Computed values

With GGA-PBE, we obtain for Lu6Ni8Zn15 (Fm-3m) an E$_{form}$ of -0.35 eV atom⁻¹.
Calculations on PtCoSi$_4$ (P4/mmm, #123) with SevenNet-l3i5 (machine-learned potential) yield an E$_{form}$ of -0.50 eV atom⁻¹.
Calculations on MgZn$_4$S$_5$ (R3m, #160) (+1.5% biaxial strain in the (0001) plane) with GGA-PBE (remark: without LO-TO splitting) yield a highest optical phonon frequency at Γ of 373 cm^-1.
Calculations on Ga2SeS (P-6m2) (+2% uniaxial strain along [1-100], other dimensions held) with PBE+D3(BJ) yield a CBM effective mass of 0.15 m_e.
Calculations on HfZrO$_4$ (Pc, #7) (-2.4% biaxial strain in the (001) plane, other dimensions held) with HSE06@PBE yield a calculated minimum direct energy gap of 6.232 eV.
Calculations on PrBi$_2$O$_4$I (P4/mmm, #123) (+1% uniaxial strain along [100], other dimensions held) with GGA-PBEsol yield an average DOS within approximately ±0.2 eV of the Fermi level of 1.050 states/eV per atom, a spin polarization near the Fermi level of 96.93 %, a highest spin moment of any atom of 1.795 μB, an E$_{strain}$ of 0.926 meV per atom and a longitudinal stress in uniaxial tension (+) or compression (−) of 1.532 GPa.
Calculations on Ba2ZrTiO6 (Pmm2) (-3% biaxial strain in the (001) plane, other dimensions held) with GGA-PBEsol (remark: doubtful) yield a harmonic mean of the directional hole effective masses of 1.211 m_e and an E$_{strain}$ of 35.42 meV per atom.
Calculations on YLu$_2$F$_9$ (P-3m1, #164) (+1% uniaxial strain along [11-20]) with SevenNet-l3i5 (machine-learned potential) yield an E$_{strain}$ of 0.563 meV per atom and a longitudinal stress in uniaxial tension (+) or compression (−) of 1.256 GPa.
Calculations on Cu$_2$ClI (R-3m, #166) with GFN1-xTB (tight binding) yield a lowest ω$_{opt}$(Γ) (< 0 if imaginary) of 86.92 cm^-1.
With HSE06, we obtain for ScHf2TaO8 (I-4) (+3% biaxial strain in the (001) plane, other dimensions held) a calculated band-gap energy of 5.16 eV.
Calculations on NiAgCuAl (F-43m, #216) with LDA yield an average DOS within approximately ±0.2 eV of the Fermi level of 0.436 states/eV per atom and an average electron speed at the Fermi level of 7.933 10⁵ m/s.
With rigid-ion Morse (force field), we obtain for MgZn$_3$O$_4$ (R3m, #160) (-0.5% biaxial strain in the (10-10) plane) a mean atomic volume of 11.7 Å^3/atom.
With PBE+D3(BJ), we obtain for LiH$_4$BiO$_4$ (P2/m, #10) a harmonic mean of the directional hole effective masses of 1.129 m_e.
With rVV10, we obtain for Cu$_2$HgGeTe$_4$ (I-42m, #121) (at 4 GPa) a calculated band-gap energy of 0.00 eV.
Calculations on RuCo2Ni (P3m1) with MACE-MPA-0 (machine-learned potential) yield a lowest ω$_{opt}$(Γ) (< 0 if imaginary) of 108.2 cm^-1.
With HSE06@PBE, we obtain for ZnCdSi$_2$O$_6$ (Cm, #8) a calculated minimum direct energy gap of 3.144 eV.
Experimentally, PbSe (Fm-3m) has a bulk modulus of 47.9 GPa (rock salt, 298 K, high-pressure neutron powder diffraction). Calculations on rock-salt PbSe (Fm-3m) with LDA yield a K$_0$ of 59 GPa.
Calculations on YNi$_2$Si$_2$ (I4/mmm, #139) (+1% uniaxial strain along [001]) with GGA-PBEsol yield an average DOS within approximately ±0.2 eV of the Fermi level of 0.642 states/eV per atom, an E$_{strain}$ of 0.882 meV per atom and a longitudinal stress in uniaxial tension (+) or compression (−) of 1.581 GPa.
With GGA-PBEsol, we obtain for Ta$_3$VO$_{10}$ (Amm2, #38) an E$_{form}$ of -2.66 eV atom⁻¹.
With LDA, we obtain for LaYSc$_2$O$_6$ (Cm, #8) (+2.25% uniaxial strain along [100]) a CBM effective mass of 1.40 m_e.
Calculations on AlGa3N4 (P3m1) (-2.25% uniaxial strain along [11-20], other dimensions held) with GFN1-xTB (tight binding) (remark: without LO-TO splitting) yield a highest optical phonon frequency at Γ of 533 cm^-1.
With SevenNet-0 (machine-learned potential), we obtain for TaW$_2$MoP$_4$ (Pmm2, #25) (+3% uniaxial strain along [100], other dimensions held) an E$_{strain}$ of 9.555 meV per atom and a longitudinal stress in uniaxial tension (+) or compression (−) of 6.612 GPa.
With rVV10, we obtain for VSnS4 (P2/m) (remark: not the ground state) an average DOS within approximately ±0.4 eV of the Fermi level of 0.516 states/eV per atom and a highest spin moment of any atom of 0.865 μB.
With HSE06@PBE, we obtain for a freestanding sheet of SnSe$_2$ (+0.5% biaxial strain in its plane) a calculated minimum direct energy gap of 1.740 eV.
Calculations on Ru4IrCu3Al6 (Amm2) (+1.5% biaxial strain in the (001) plane) with r²SCAN yield a maximum first-shell Al–neighbour separation r$_{max}$ of 3.198 angstrom and an ε$_⊥$ (normal to the (001) plane) of -1.133 %.
With PBE+SOC, we obtain for a sheet of ZrSSe a calculated minimum direct energy gap of 0.484 eV.
Calculations on B2 NaF with GGA-PBEsol yield a harmonic mean of the directional hole effective masses of 2.652 m_e.
With PBE+D3(BJ), we obtain for Mg$_3$H$_4$O$_5$ (P-3m1, #164) (+2.4% uniaxial strain along [1-100], other dimensions held) a CBM effective mass of 0.42 m_e.
Calculations on HfSiO4 (Cmmm) (+4.5% shear strain between [010] and [100]) with GW (G0W0 from PBE) yield a calculated minimum direct energy gap of 3.883 eV.
With r²SCAN, we obtain for TaReSi (Ima2, #46) (+0.5% biaxial strain in the (100) plane) an ε$_⊥$ (normal to the (100) plane) of -0.622 %.
Calculations on Zn$_6$S$_5$Se (P3m1, #156) with GGA-PBEsol yield a static relative permittivity of 9.2.
Calculations on RbScO$_2$ (R-3m, #166) with PET-OMat-S (machine-learned potential) yield a lowest ω$_{opt}$(Γ) (< 0 if imaginary) of 84.83 cm^-1.